[v2-sregTM] Mn3FeAl4 in P4/mmm, (110)-plane biaxial strain: -1.5%: net magnetic moment = 0.77 μB/atom
[DFT-HSE06] MgLaCu2 in Fm-3m: volume = 20.9 Å³/atom
[DFT-HSE06] BaAu2As2 in P21/m: volume = 23.1 Å³/atom
[GW (G0W0 from HSE06)] TaIrSi in F-43m, -0.75% biaxial strain in the (001) plane: computed band gap = 1.16 eV
[HISS] YRh2Sn in I4/mmm: computed band gap = 0.00 eV
[DFT-HSE06] FeGa2Te4 in P-42m, -3.6% strain along [001], no Poisson relaxation (remark: not the ground state): net magnetic moment = 0.57 μB/atom
[rVV10] 1T-NbTe2, ε_[11-20] = +1.5%, uniaxial: lowest optical phonon at the zone centre (negative if imaginary) = 103.2 cm⁻¹
[DFT-HSE06] Ag2SiS3 in Cmc21: computed band gap = 2.36 eV
[DFT-r2SCAN] CdAs2 in I4122, -1.6% uniaxial strain along [001]: lowest optical phonon at the zone centre (negative if imaginary) = 50.71 cm⁻¹
[HISS] Mg2BiSbO6 in R-3: elastic constant C13 = 99.75 GPa, elastic constant C33 = 287.0 GPa, elastic constant C44 = 85.53 GPa, Poisson's ratio (Hill average) = 0.271, longitudinal speed of sound in a polycrystal = 6.711 km/s, transverse speed of sound in a polycrystal = 3.760 km/s
[r2SCAN+rVV10] BaRuAsO6 in P312 (remark: not the ground state): largest spin moment on one atom = 1.730 μB
[RS-DDH] SrGa4Se7 in C2/c: computed band gap = 2.06 eV
[DFT-PBEsol] CsRbPdCl4 in Pmmm (remark: doubtful): mean electron effective mass = 1.29 m_e
[DFT-PBEsol] Ga4PNSb2 in Pmm2: computed band gap = 0.00 eV
[DFT-HSE06] Ge3SeTe2 in P3m1, (0001)-plane biaxial strain: -1.2% (remark: without LO-TO splitting): highest zone-center phonon frequency = 202 cm-1
[PET-OMAD-S (machine-learned potential)] PdAuZn in I4mm, (001)-plane biaxial strain: +0.75% (remark: without LO-TO splitting): highest zone-center phonon frequency = 199 cm-1
[DFT-PBEsol] In4NSbAs2 in Pm: density of states within about 0.4 eV of the Fermi level = 0.143 states/eV per atom, highest zone-centre vibration of the computed cell = 461.8 cm⁻¹, energy of mixing from In4NAs3 and In4NSb3 in the Pmm2 structure = 17.94 meV/atom
[DFT-HSE06] Sc2In3AlN6 in Cmmm: computed smallest direct gap = 2.309 eV
[DFT-HSE06] Pd4Au4Ge in I4/mmm: volume = 16.3 Å³/atom
[r2SCAN+SOC] Ta2SiC in Immm: formation energy = -0.21 eV/atom
[DFT-r2SCAN] δ-AuSn in P63/mmc, +1% strain along [0001], no Poisson relaxation: density of states within about 0.2 eV of the Fermi level = 0.320 states/eV per atom, mean Fermi velocity = 12.01 10⁵ m/s
[r2SCAN+D3(BJ)] P in R-3m, under an applied pressure of 6 GPa: computed smallest direct gap = 1.252 eV; vs measured: P (black phosphorus, Cmce) at ambient pressure: band gap = 0.3 eV (direct)
[DFT-r2SCAN] TaW2Ti in Imm2: density of states within about 0.2 eV of the Fermi level = 0.865 states/eV per atom, mean Fermi velocity = 4.307 10⁵ m/s
[r2SCAN+D3(BJ)] ZnNS3 in C2/m: mean distance from the N site to its 4 nearest neighbours = 1.927 Å
[DFT-r2SCAN] WFe3 in Pm-3m: volume = 12.0 Å³/atom
[r2SCAN+rVV10] Mn2PtPd in P4/mmm (remark: not the ground state): density of states within about 0.2 eV of the Fermi level = 0.274 states/eV per atom, mean Fermi velocity = 8.391 10⁵ m/s, spin polarisation near the Fermi level = -10.99 %, largest spin moment on one atom = 4.121 μB; vs measured: ordered moment = 4.093 μB (L1_0 (CuAu-I type), Pt/Pd disordered, for Mn, 296 K, neutron powder diffraction)
[DFT (LDA)] Hg4SSe2Te in P4/mmm, lattice fixed to that of Pb4SSe2Te: computed band gap = 0.00 eV
[DFT-PBEsol] BeCdZn4S2TeSe3 in P1: bulk modulus = 65 GPa
[BEEF-vdW] CuCd2InSe4 in Cm (remark: without LO-TO splitting): highest zone-center phonon frequency = 188 cm-1
[GAM] LaYSb in P4/nmm: density of states within about 0.4 eV of the Fermi level = 1.587 states/eV per atom
[M08-HX] InAlAsSb in P-4m2: computed band gap = 2.92 eV
[DFT-HSE06] Sr2SeF2 in I4/mmm: formation energy = -3.30 eV/atom